formula, space group, system, theory, remark, result, measured
GeSb2Te4, -, "atomically thin sheet, under an in-plane biaxial strain of -1%", DFT (PBEsol), doubtful, ionization potential 4.4 eV, -
ordered Mg0.5Zn0.5O, "R-3m, no. 166", biaxially strained by +2% in the (0001) plane, DFT (PBE), -, cell parameter a 3.098 Å; c lattice constant 29.39 Å; D_calc 4.963 g/cm³; mean nearest-neighbor separation 2.158 Å; shortest Zn–neighbor distance in the first coordination shell 2.178 Å; maximum first-shell Zn–neighbour separation r_max 2.188 Å, -
LaScO3, P3m1, -, MACE-MPA-0 (machine-learned potential), without LO-TO splitting, top zone-centre optical mode 560 cm-1, -
MgScLuGe2 (magnesium scandium lutetium germanide), "Cmmm, no. 65", -, DFT (PBE), -, electronic DOS in a window of about ±0.2 eV centered on the Fermi energy 0.293 states/eV per atom, -
HfNCl, R-3m, +0.5% biaxial strain in the (0001) plane, PBE+D3(BJ), -, calculated energy band gap 2.2 eV, "unstrained HfNCl (β, R-3m): band gap 3.5 eV (indirect, approximate)"
In3PAs2, P3m1, +1% uniaxial strain along [0001], GFN1-xTB (tight binding), -, strain energy 0.554 meV per atom; uniaxial stress σ (positive in tension) 0.653 GPa, -
TiV3O8 (titanium vanadium oxide), "P2/m, no. 10", -, AM05, doubtful: it includes the strain energy of another functional's geometry, formation energy from the elements -2.5 eV per atom, -
In5GaP6 (indium gallium phosphide), "P3m1, no. 156", -, HSE06@PBE, -, calculated energy band gap 1.2 eV, -
Sn2SSe3, P3m1, at 3 GPa, SevenNet-0+D3(BJ) (machine-learned potential), -, average volume per atom 23 A^3/atom, -
α-cristobalite-like CO2, -, -, DFT (PBE), -, bulk elastic modulus 126 GPa, CO2 (Pa-3): bulk modulus 8 GPa (from measured speeds of sound)
CrB4 (chromium boride), "Immm, no. 71", biaxially strained by +2% in the (010) plane, DFT (PBEsol), -, average volume per atom 8 A^3/atom, unstrained CrB4 (Immm): volume 7.45 Å³/atom (diffraction)
HfSTe, "F-43m, no. 216", -, HSE06 hybrid DFT, -, calculated energy band gap 0.3 eV, -
ScCu2, I4/mmm, -, DFT (PBE), -, average volume per atom 15 A^3/atom, -
CrOF, -, atomically thin sheet, r2SCAN meta-GGA, -, electron effective mass m* 0.99 m₀, -
ZnSiSb2, "P3m1, no. 156", +2.4% [0001] uniaxial strain, DFT (PBE), -, mean lateral strain ε_lat -0.432 %, -
rock-salt BN, -, -, HSE03, -, calculated lowest direct bandgap 6.996 eV, "BN (hexagonal (layered), P63/mmc): smallest direct gap 6.42 eV (film, 300 K, photocurrent excitation spectroscopy)"